DFT results

Compound  Symmetry  Case  Method  Remark  Result  expt.
Ti2TaNbCu2Ru2  #25  2 + 2 superlattice  PBEsol  -  electronic density of states near the Fermi level (within about 0.4 eV) 0.719 states/eV per atom  -
Bi2Se2Te  -  2D sheet  PBE+rVV10L  -  calculated min. direct gap 1.298 eV  -
Hf2Zr2CN3  #8  4 + 4 superlattice  PET-OMat-S (machine-learned potential)  -  heat of formation -1.64 eV per atom  -
Y3SiGeF  #25  1 + 1 superlattice  PBE  -  calculated band gap 0.00 eV  -
SnS2  -  sheet, two layers, parallel, S over Sn  LDA  -  ionisation energy 6.90 eV  -
Pt2NiPdGe4  #6  2 + 2 superlattice  LDA  doubtful: differences from other cells or methods may come from unequal k-meshes, smearings or other settings  electronic density of states near the Fermi level (within about 0.4 eV) 0.291 states/eV per atom  -
PdAuBi8  #21  -  PBE  doubtful: it includes the strain energy of another functional's geometry  heat of formation -0.03 eV per atom  -
FeMoCo3Pt3  P-4m2  1 + 1 superlattice  PBEsol  -  electronic density of states near the Fermi level (within about 0.4 eV) 0.944 states/eV per atom; DOS spin polarization near EF -40.49 %; highest spin magnetic moment among all atomic sites 3.007 Bohr magnetons  -
Fe2MnCoPd2Ni2  Pmmm  1 + 1 superlattice  LAK  doubtful: it includes the strain energy of another functional's geometry  heat of formation -0.01 eV per atom  -
SnPbSi2Ge4  #156  1 + 1 superlattice  PET-OMAD-S (machine-learned potential)  -  Voigt–Reuss–Hill shear modulus 29.64 GPa; Young's modulus (Voigt–Reuss–Hill average) 75.78 GPa; C11 96.97 GPa; C12 39.33 GPa; C13 30.64 GPa; C33 118.1 GPa  -
MoS2 (molybdenum disulphide)  -  2D sheet, two layers, parallel, S over Mo  r²SCAN  doubtful  EA 4.29 eV  -
Pd2SiGe  #26  1 + 1 superlattice  r²SCAN  -  electronic density of states near the Fermi level (within about 0.4 eV) 0.252 states/eV per atom  -
KGeSb  #186  -  PBEsol  doubtful: the gap is so narrow that the bands may be inverted  harmonic mean of the directional hole effective masses 0.229 m₀  -
Co6NiPd  #31  2 + 2 superlattice  PBEsol  -  volume per atom 11.0 A^3/atom  -
Al4P2AsSb  #82  -  PBE+D3(BJ)  -  calculated band gap 1.19 eV  -
HgZnSiSe2S2  C2  1 + 1 superlattice  PET-OMAD-S (machine-learned potential)  -  volume per atom 22.6 A^3/atom  -
In2Ga2P2BiSb  #156  2 + 2 superlattice  LDA  -  calculated band gap 0.00 eV  -
TiPtSi  F-43m  -  LDA  -  static εr 23.0  -
ScVSiGe  Pm  1 + 1 superlattice  r²SCAN  -  electronic density of states near the Fermi level (within about 0.4 eV) 0.520 states/eV per atom  -
GeSiO4  #4  -  PBE  -  volume per atom 15.0 A^3/atom  -
Pb4C2SnGe  #156  2 + 2 superlattice  SevenNet-0 (machine-learned potential)  -  volume per atom 25.9 A^3/atom  -
ScTlSe2  #166  -  PBEsol  -  volume per atom 24.9 A^3/atom  -
Heusler Co2FeGe  #225  -  PBE  -  total magnetic moment per atom 1.39 μB/atom  saturation moment per atom 1.42 μB (polycrystal, saturation magnetisation at 5 K)
Sc2ZrAs2SeS  #47  1 + 1 superlattice  r²SCAN  -  calculated band gap 0.00 eV  -